Calculated properties

AsP (space group Cmc21) by HSE06 hybrid DFT => calculated Eg 0.50 eV; vs experiment: P0.5As0.5 (alloy, Cmce): band gap 0.26 eV (absorption edge from polarised infrared reflection)
BaIn2As2 (space group P63/mmc) by HSE06 hybrid DFT => calculated Eg 0.00 eV
BiSbS2I2 (space group Pmn21) by HSE06 hybrid DFT => calculated Eg 2.26 eV
Li7Cu4Si4 (space group P-4m2) by r2SCAN meta-GGA => calculated Eg 0.00 eV
CaHSeI (space group P3m1) by r²SCAN+rVV10 => calculated Eg 3.80 eV
K3Sc2V3O12 (space group C2/c) by HSE06 hybrid DFT => calculated Eg 4.84 eV
LaTeCl (space group Pnma) by HSE06+D3 => calculated Eg 1.41 eV
SrRuPbH6 (space group F-43m) by HSE06 hybrid DFT => calculated Eg 2.51 eV
NaTlCl4 (space group I41/a) by r2SCAN meta-GGA => calculated Eg 2.47 eV
Li4CdAs2 (space group Pmm2) by HSE06 hybrid DFT => calculated Eg 1.44 eV
AgMgF5 (space group C2/c) by HSE06 hybrid DFT => calculated Eg 2.32 eV
Li4EuP2 (space group R-3m) by r2SCAN meta-GGA => calculated Eg 0.00 eV
BaSbO3 (space group R-3) by HSE06 hybrid DFT => calculated Eg 1.54 eV; vs experiment: BaSbO3 (breathing-distorted cubic perovskite, Fm-3m): smallest direct gap 2.54 eV (powder, 300 K, diffuse reflectance spectroscopy)
EuCl9 (space group R-3) by r²SCAN+rVV10 => calculated Eg 0.22 eV
Cu2ZrCl6 (space group C2) by HSE06 hybrid DFT => calculated Eg 2.78 eV
HgIn2S2 (space group P-3m1) by HSE06 hybrid DFT => calculated Eg 1.25 eV
CaMgSn2O6 (space group R-3) by HSE06 hybrid DFT => calculated Eg 4.58 eV
LaBiO2S (space group P3m1) by HSE06 hybrid DFT => calculated Eg 3.49 eV
Li2BeSiS4 (space group Pmn21) by GW (G₀W₀@r²SCAN) => calculated Eg 4.82 eV
V2Pd (space group Fmmm) by DFT (PBEsol) => calculated Eg 0.00 eV
Th4SbTe3 (space group Im-3m) by r2SCAN meta-GGA => calculated Eg 0.00 eV
huntite-type YGa3(BO3)4 by r2SCAN meta-GGA => calculated Eg 5.48 eV
KAg2P (space group Fddd) by HSE06 hybrid DFT => calculated Eg 1.31 eV
α-WO3 (space group P4/nmm) by HSE06 hybrid DFT => calculated Eg 1.74 eV; vs experiment: WO3 (monoclinic): band gap 2.6 eV (approximate value)
LiNbO3-type ZnSnO3 (space group R3c) by HSE06 hybrid DFT => calculated Eg 3.15 eV; vs experiment: band gap 3.4 eV
InSnF3 (space group P21/c) by HSE06 hybrid DFT => calculated Eg 2.57 eV
CaScGe (space group P4/nmm) by r²SCAN+rVV10 => calculated Eg 0.00 eV
Hf4N5 (space group C2/m) by r2SCAN meta-GGA => calculated Eg 0.00 eV
Cs4BaAs2 (space group P42/mcm) by HSE06 hybrid DFT => calculated Eg 1.09 eV
Cs2SeS (space group Imm2) by r²SCAN+rVV10 => calculated Eg 1.72 eV
BaCu4Ga4 (space group I4/m) by r2SCAN meta-GGA => calculated Eg 0.00 eV
MgCd3F6 (space group R32) by r²SCAN+rVV10 => calculated Eg 3.10 eV